Calculations on W₂CuAl₅ in P4/mmm, no. 123 (-0.8% uniaxial strain along [100]) with EAM (force field) yield a cell volume per atom of 16.2 Å^3/atom.
With SevenNet-l3i5 (machine-learned potential), we obtain for Mg₆BSi₂ in P-62m, no. 189 a cell volume per atom of 18.0 Å^3/atom.
When unstrained Ag3Sb (Pmm2) is measured, the volume is 18.93 Å³/atom (diffraction). With SevenNet-l3i5 (machine-learned potential), we obtain for Ag₃Sb in Pmm2, no. 25 (+0.8% uniaxial strain along [100]) (remark: doubtful: it relaxed to a cell whose proportions differ from the given one's by over 8%) a cell volume per atom of 20.4 Å^3/atom.
With rev-vdW-DF2, we obtain for TiF₂Cl₂ in Cmmm, no. 65 (-1% biaxial strain in the (010) plane) a cell volume per atom of 22.3 Å^3/atom.